Calculated properties

Formula; Space group; System; lab value; Functional; Result
SnZnTeSe; R3m; -; -; SevenNet-0 (machine-learned potential); wavenumber of the lowest-lying optical phonon at the Brillouin zone centre (negative if imaginary) 25.49 cm⁻¹
wurtzite InAs; -; -; -; SevenNet-l3i5 (machine-learned potential); wavenumber of the lowest-lying optical phonon at the Brillouin zone centre (negative if imaginary) 48.64 cm⁻¹
AgP2BiSe6; -; sheet; -; DFT (PBE); wavenumber of the lowest-lying optical phonon at the Brillouin zone centre (negative if imaginary) 15.63 cm⁻¹
delafossite AgAlO2; R-3m; -2.4% uniaxial strain along [0001]; -; PET-OMat-S (machine-learned potential); wavenumber of the lowest-lying optical phonon at the Brillouin zone centre (negative if imaginary) 101.0 cm⁻¹
WCrN; P4/nmm; -; -; PET-OMat-S (machine-learned potential); wavenumber of the lowest-lying optical phonon at the Brillouin zone centre (negative if imaginary) 103.7 cm⁻¹
α-SnS; -; (100)-plane biaxial strain: +1.2%; -; rVV10; wavenumber of the lowest-lying optical phonon at the Brillouin zone centre (negative if imaginary) 37.70 cm⁻¹
GeSn2N4; I-42d; 8 GPa; -; r2SCAN+rVV10; wavenumber of the lowest-lying optical phonon at the Brillouin zone centre (negative if imaginary) 93.98 cm⁻¹
LiInO2; R-3m; +0.75% strain applied along the [0001] axis; -; PET-OMAD-S (machine-learned potential); wavenumber of the lowest-lying optical phonon at the Brillouin zone centre (negative if imaginary) 108.1 cm⁻¹
Na3PAs2Cl2; Fmm2; -; -; PET-OMAD-S (machine-learned potential); wavenumber of the lowest-lying optical phonon at the Brillouin zone centre (negative if imaginary) -121.4 cm⁻¹
Pb2SnHf3O9; P4/mmm; -; -; MACE-MPA-0 (machine-learned potential); wavenumber of the lowest-lying optical phonon at the Brillouin zone centre (negative if imaginary) -138.3 cm⁻¹
MoAg; Cmmm; ε = +2% along [001], all other strain components zero; -; DFT (PBE); wavenumber of the lowest-lying optical phonon at the Brillouin zone centre (negative if imaginary) 59.95 cm⁻¹
Ge2Si; C2/m; -; -; GFN1-xTB (tight binding); wavenumber of the lowest-lying optical phonon at the Brillouin zone centre (negative if imaginary) 71.60 cm⁻¹
ordered Hg0.5Zn0.5Se; P3m1; -; -; Stillinger-Weber (force field); wavenumber of the lowest-lying optical phonon at the Brillouin zone centre (negative if imaginary) 25.01 cm⁻¹
Hg2AsBr; P3m1; -; -; DFT (PBEsol); wavenumber of the lowest-lying optical phonon at the Brillouin zone centre (negative if imaginary) 17.21 cm⁻¹
hexagonal GaN; -; fixed AlN cell; "unstrained GaN (P63mc): refractive index 2.5 (298 K); unstrained GaN (wurtzite, P63mc): electronic permittivity 5.35 (high-frequency)"; DFT (PBEsol); "wavenumber of the lowest-lying optical phonon at the Brillouin zone centre (negative if imaginary) 130.6 cm⁻¹; average electronic part of the relative permittivity 5.503; zero-frequency electronic refractive index (directional average) 2.346; birefringence Δn (n_e − n_o) 0.021"
Pd5PbGa; R3m; -; -; SevenNet-l3i5 (machine-learned potential); wavenumber of the lowest-lying optical phonon at the Brillouin zone centre (negative if imaginary) 46.85 cm⁻¹
Na2CoGaO4; C2/m; +2.4% uniaxial strain along [010]; -; DFT (PBEsol); wavenumber of the lowest-lying optical phonon at the Brillouin zone centre (negative if imaginary) 173.4 cm⁻¹
KAgCl2; P-3m1; -; -; PET-OMat-S (machine-learned potential); wavenumber of the lowest-lying optical phonon at the Brillouin zone centre (negative if imaginary) 47.81 cm⁻¹
B2PN; -; sheet, isotropic in-plane strain of -1.5%; -; GFN1-xTB (tight binding); wavenumber of the lowest-lying optical phonon at the Brillouin zone centre (negative if imaginary) -198.3 cm⁻¹
CsCaHfNbO6; F-43m; -; -; MACE-MPA-0 (machine-learned potential); wavenumber of the lowest-lying optical phonon at the Brillouin zone centre (negative if imaginary) -154.6 cm⁻¹
Ti2Sn3O10; P42/mnm; -; -; rigid-ion Morse (force field); wavenumber of the lowest-lying optical phonon at the Brillouin zone centre (negative if imaginary) 91.20 cm⁻¹
B3 ZnO; -; +3.6% shear deformation between [001] and [110]; -; Tersoff (force field); wavenumber of the lowest-lying optical phonon at the Brillouin zone centre (negative if imaginary) 648.7 cm⁻¹
AuBiZr2O6; P4/mmm; -; -; MACE-MPA-0 (machine-learned potential); wavenumber of the lowest-lying optical phonon at the Brillouin zone centre (negative if imaginary) -161.1 cm⁻¹
ordered Sn0.2Ge0.8S0.2Se0.8; C2/m; -; -; rev-vdW-DF2; wavenumber of the lowest-lying optical phonon at the Brillouin zone centre (negative if imaginary) -99.27 cm⁻¹
orthorhombic tridymite (SiO2); C2221; +2% biaxial strain in the (001) plane, other dimensions held; -; non-SCC DFTB (tight binding); wavenumber of the lowest-lying optical phonon at the Brillouin zone centre (negative if imaginary) 52.70 cm⁻¹
ordered GeSe0.25S0.25Te0.5; P2/m; -; -; MACE-MPA-0 (machine-learned potential); wavenumber of the lowest-lying optical phonon at the Brillouin zone centre (negative if imaginary) -96.93 cm⁻¹
alpha-Li2O; -; -; electronic permittivity 2.68 (infrared reflectivity), refractive index 1.644 (at 589.3 nm, 293 K); DFT (PBEsol); "wavenumber of the lowest-lying optical phonon at the Brillouin zone centre (negative if imaginary) 450.6 cm⁻¹; average electronic part of the relative permittivity 2.956; zero-frequency electronic refractive index (directional average) 1.719; birefringence Δn (n_e − n_o) 0.000"
Y2AgGa; P4/mmm; -; -; DFT (PBEsol); wavenumber of the lowest-lying optical phonon at the Brillouin zone centre (negative if imaginary) 96.62 cm⁻¹
ordered AlP0.25As0.75; P3m1; -; -; DFT-LDA; wavenumber of the lowest-lying optical phonon at the Brillouin zone centre (negative if imaginary) 59.99 cm⁻¹
AgAu2; Immm; -; -; EAM (force field); wavenumber of the lowest-lying optical phonon at the Brillouin zone centre (negative if imaginary) 68.94 cm⁻¹
ordered GaP0.25As0.75; Amm2; (001)-plane biaxial strain: +3%; -; PET-OMat-S (machine-learned potential); wavenumber of the lowest-lying optical phonon at the Brillouin zone centre (negative if imaginary) 60.30 cm⁻¹
InY6Li; P-6m2; -; -; PET-MAD-S 1.6 (machine-learned potential); wavenumber of the lowest-lying optical phonon at the Brillouin zone centre (negative if imaginary) -34.61 cm⁻¹